Computed values

According to DFT (LDA), the Ta-In compound Ta₃In [Pm3̄n] has a V/N of 18 A^3/atom.

At the DFT-HSE06 level, the V-W-Rh-Pt compound VWRhPt [Pmmm] shows a V/N of 14 A^3/atom.

At the optB88-vdW level, GeSiS₄ [I4̄] (remark: doubtful: it relaxed to a cell whose proportions differ from the given one's by over 8%) shows a V/N of 23 A^3/atom.

According to DFT-r2SCAN, Mg₄SnSe₂Te₃ [R3m] (+2% biaxial strain in the (0001) plane) has a V/N of 26 A^3/atom.

At the PET-MAD-S 1.6 (machine-learned potential) level, Sc₂GeSe₄ [Fd3̄m] shows a V/N of 26 A^3/atom.

At the DFT-r2SCAN level, L10 NiPt [P4/mmm] shows a V/N of 13 A^3/atom.

According to r2SCAN+rVV10, the Fe-Ga compound Fe₈Ga [I4/mmm] has a V/N of 12 A^3/atom.

At the EAM (force field) level, the W-Ta compound W₃Ta [Ama2] shows a V/N of 17 A^3/atom.

Experiment gives Mg3La (Fm-3m) a volume of 26.16 Å³/atom (diffraction). At the PET-OMAD-S (machine-learned potential) level, the Mg-La compound Mg₃La [Fm3̄m] shows a V/N of 26 A^3/atom.

According to DFT-r2SCAN, the Cr-Ni-Pt compound Cr₂Ni₅Pt [I4/mmm] has a V/N of 12 A^3/atom.

According to DFT-PBEsol, ZnAlAsO [Pca21] has a V/N of 16 A^3/atom.

According to DFT-r2SCAN, the Zr-Sc compound ZrSc [Pbcm] (2 + 2 superlattice) has a V/N of 24 A^3/atom.